DFT results

r2SCAN predicts that Sr4Ni6WO16 (No. 42) has a largest spin moment on one atom of 1.810 μB.

PBE+U gives Cu2NiInF7 (No. 74) a largest spin moment on one atom of 1.840 μB.

HSE06 gives KLaMoO4 (No. 129) a largest spin moment on one atom of 0.672 μB.

rSCAN gives BaSrMn2O6 (No. 187) (remark: not the ground state) a largest spin moment on one atom of 2.785 μB.

PBEsol gives EuIn2Si2 (No. 99) a largest spin moment on one atom of 6.565 μB.

PBE+U predicts that EuCo5As3 (No. 63) has a largest spin moment on one atom of 6.710 μB.

r2SCAN gives Cd3Cr2Si4O14 (No. 5) a largest spin moment on one atom of 2.790 μB.

r2SCAN predicts that MnWP2O8 (P21/m) has a largest spin moment on one atom of 4.560 μB.

PBE gives Na2MnCl4 (No. 55) (alternating spin-up and spin-down (010) planes) a largest spin moment on one atom of 4.357 μB and an energy relative to the ferromagnetic start of -1.31 meV per Mn atom.

Experiment gives MnS (α, Fm-3m) an ordered moment of 5 μB (for Mn, low temperature, neutron diffraction). PBE predicts that MnS (R-3m) has a largest spin moment on one atom of 4.084 μB.

PBE predicts that NaLaMn2O6 (P4/mmm) (spins ferromagnetic) has a largest spin moment on one atom of 2.804 μB.

r2SCAN gives K2Cr6O13 (No. 12) a largest spin moment on one atom of 2.350 μB.

PBE+U predicts that EuMoB3 (P21/m) has a largest spin moment on one atom of 6.710 μB.

Experimentally, unstrained CoF2 (P42/mnm) has an ordered moment of 2.57 μB (for Co, at a low temperature). r2SCAN gives CoF2 (P42/mnm) (-2.4% biaxial strain in the (001) plane) a largest spin moment on one atom of 2.739 μB, an energy relative to the unstrained cell of 7.503 meV/atom and a mean in-plane stress, positive in tension of -4.031 GPa.

PBE+U predicts that Rb2VOF5 (No. 63) has a largest spin moment on one atom of 0.000 μB.

r2SCAN predicts that Ca7MnIr2O12 (No. 155) has a largest spin moment on one atom of 4.360 μB.

PBE+U gives Cu2Cr3NbO8 (No. 186) a largest spin moment on one atom of 2.990 μB.

HSE06 gives Sr2RuSnO6 (I4/m) a largest spin moment on one atom of 1.573 μB.

PBE+U gives SrFe2SiO6 (C2) a largest spin moment on one atom of 4.310 μB.

Experiment gives FePb2TaO6 (alloy, R3m) an ordered moment of 3.08 μB (for Fe, 10 K, neutron powder diffraction). rSCAN predicts that FePb2TaO6 (No. 51) (remark: not the ground state) has a largest spin moment on one atom of 4.141 μB.

PBEsol predicts that Ni15Al4Ge (No. 123) ([110], [001] shear strain component = +2.25%) has a largest spin moment on one atom of 0.241 μB, an energy relative to the unstrained cell of 2.390 meV/atom and a shear stress of 3.108 GPa.

PBE0 gives Na2FeO3 (No. 36) ((001) plane strained biaxially by +1%, remaining dimensions unchanged) a largest spin moment on one atom of 3.293 μB.

PBE+U gives CrSeO3F (No. 14) a largest spin moment on one atom of 2.930 μB.

When MnSeO4 (Cmcm) is measured, the ordered moment is 4.76 μB (α, NiSO4 type, for Mn, 5 K, neutron diffraction). LDA+U gives MnSeO4 (Cmcm) a largest spin moment on one atom of 4.489 μB.

r2SCAN gives Li8Cu3Co2O10 (No. 8) a largest spin moment on one atom of 1.780 μB.

HSE06 gives MnSnTe3 (No. 146) a largest spin moment on one atom of 4.300 μB.

PBE+U gives Gd2Re3Os (No. 194) a largest spin moment on one atom of 6.910 μB.

PW91 gives HgMnSe2 (No. 160) a largest spin moment on one atom of 4.267 μB.

PBE+U predicts that EuPd2Ge (No. 62) has a largest spin moment on one atom of 6.720 μB.

PBE+U gives FeNiO2 (No. 12) ([010] axis strained uniaxially by +1%) a largest spin moment on one atom of 3.535 μB.

PBEsol predicts that PbFe2ZrO6 (No. 146) ([0001] axis strained uniaxially by +2%) has a largest spin moment on one atom of 3.713 μB.

r2SCAN predicts that NbNi5O8 (C2/m) has a largest spin moment on one atom of 1.680 μB.